Calculated properties

- ferroelectric orthorhombic hafnium(IV) oxide, (100)-oriented surface, 5.2 Å film: DFT (LDA) (remark: doubtful: a label or description may not fit the structure that was computed) calculated smallest direct gap 4.050 eV; vs experimental value: bulk HfO2 (monoclinic, P21/c): smallest direct gap 5.61 eV (powder, 300 K, diffuse reflectance)
- trigonal InAlSbAs (P3m1, #156), (11-20)-oriented surface, 19.7 Å film: r2SCAN+D3(BJ)-ATM calculated smallest direct gap 0.859 eV
- 1T-HfSe2 (P-3m1), sheet, 5 layers: HSE06@PBE calculated smallest direct gap 2.329 eV; vs experimental value: bulk HfSe2 (1T, P-3m1): smallest direct gap 2.02 eV (reflectivity)
- 4H-stannic sulfide (P63mc, #186): DFT-PBE calculated smallest direct gap 1.440 eV; vs experimental value: SnS2 (P-3m1): smallest direct gap 2.88 eV (optical measurement)
- orthorhombic InGaP2 (Pmn21, #31), (100)-oriented surface, 6.0 Å film: DFT-PBE calculated smallest direct gap 1.506 eV; vs experimental value: bulk Ga0.5In0.5P (alloy, F-43m): band gap 1.85 eV (direct)
- AgCuCl2 (P3m1), (11-20) surface, 7.9 Å film: DFT-HSE06 calculated smallest direct gap 2.909 eV
- trigonal InGaAlAs3 (P3m1, #156), (11-20)-oriented surface, 6.3 Å film: DFT-HSE06 calculated smallest direct gap 1.278 eV
- orthorhombic tridymite (silicon(IV) oxide) (C2221, #20), (110)-oriented surface, 4.4 Å film: DFT-r2SCAN calculated smallest direct gap 6.434 eV; vs experimental value: bulk SiO2 (P42/mnm): optical gap 8.75 eV (single crystal, 290 K, optical absorption threshold)
- monoclinic GeSiO4 (P21, #4), (001)-oriented surface, 21.4 Å film: PBE0@PBE calculated smallest direct gap 5.257 eV
- Sc3In2N5 (Immm): DFT-PBEsol calculated smallest direct gap 1.014 eV
- chalcopyrite cadmium germanium diarsenide, (110)-oriented surface, 4.3 Å film: DFT-HSE06 calculated smallest direct gap 1.575 eV; vs experimental value: bulk CdGeAs2 (I-42d): band gap 0.57 eV
- monoclinic BiSb3Se4Te2 (Pm, #6), two-dimensional (2D) nanosheet, 1 layer: HSE06@PBE calculated smallest direct gap 1.584 eV
- tetragonal Na2HgO2 (I4/mmm, #139), (110)-oriented surface, 7.4 Å film: HSE06@PBE calculated smallest direct gap 3.440 eV
- rock-salt AgCl (Fm-3m), (110) surface, 3.9 Å film: DFT-PBEsol calculated smallest direct gap 1.726 eV; vs experimental value: bulk AgCl (Fm-3m): smallest direct gap 5.15 eV (single crystal, direct transition at zone centre)
- hexagonal WAsBr (P63mc, #186), two-dimensional (2D) nanosheet, 1 layer: r2SCAN+D3(BJ) calculated smallest direct gap 1.017 eV
- trigonal Cd2AsCl (P3m1, #156), (11-20)-oriented surface, 4.4 Å film: r2SCAN+D3(BJ) calculated smallest direct gap 2.413 eV
- monoclinic BiSb3Se2Te4 (Cm, #8), two-dimensional (2D) nanosheet, 2 layers: GLLB-SC calculated smallest direct gap 0.777 eV
- rhombohedral PbBrI (R3m, #160), two-dimensional (2D) nanosheet, 1 layer: HSE06@PBE calculated smallest direct gap 3.854 eV
- Sn2ZnO3 (P21/m), sheet, 1 layer: PBE+D3 calculated smallest direct gap 2.377 eV
- Sb2Se2Te (R3m): LAK calculated smallest direct gap 0.402 eV
- cubic gallium mononitride: HSE06@PBE calculated smallest direct gap 3.017 eV; vs experimental value: band gap 3.3 eV (zincblende, 0 K, direct)
- MoSeTe (Pm), sheet, 2 layers: optB88-vdW calculated smallest direct gap 1.150 eV
- SnGeSeTe (R3m), (11-20) surface, 8.4 Å film: WC calculated smallest direct gap 0.721 eV
- trigonal Pb3SeTe2 (P-3m1, #164): DFT (LDA) calculated smallest direct gap 0.483 eV
- rhombohedral ScTlSe2 (R-3m, #166), (11-20)-oriented surface, 7.8 Å film: HSEsol calculated smallest direct gap 2.314 eV
- 2H-carborundum (P63mc, #186), (10-10)-oriented surface, 16.0 Å film, hydrogen-capped: DFT-PBEsol calculated smallest direct gap 2.783 eV; vs experimental value: bulk SiC (3C, F-43m): smallest direct gap 5.8 eV (X5v-X1c critical point transition, assigned with band calculation, reflectivity)
- monoclinic Hf3SSe3Te2 (Cm, #8), two-dimensional (2D) nanosheet, 2 layers: rev-vdW-DF2 (remark: doubtful: the gap is so narrow that the bands may be crossed or inverted) calculated smallest direct gap 0.281 eV
- sphalerite-type cadmium(II) telluride, (110)-oriented surface, 9.1 Å film: HSE06@PBE calculated smallest direct gap 2.216 eV; vs experimental value: bulk CdTe (zincblende, F-43m): band gap 1.49 eV (298 K, direct)
- Cd2SeTe (P3m1), (11-20) surface, 6.7 Å film: PBE0@PBE calculated smallest direct gap 3.084 eV
- Sn2PbSeTe2 (P3m1), (11-20) surface, 8.8 Å film: RPBE calculated smallest direct gap 0.785 eV
- orthorhombic SnGeO4 (Cmmm, #65), (010)-oriented surface, 9.8 Å film: PW91 calculated smallest direct gap 0.915 eV
- tetragonal lithium hexafluorotitanate (Li2TiF6) (P42/mnm, #136), (001)-oriented surface, 13.6 Å film: DFT-PBE calculated smallest direct gap 4.551 eV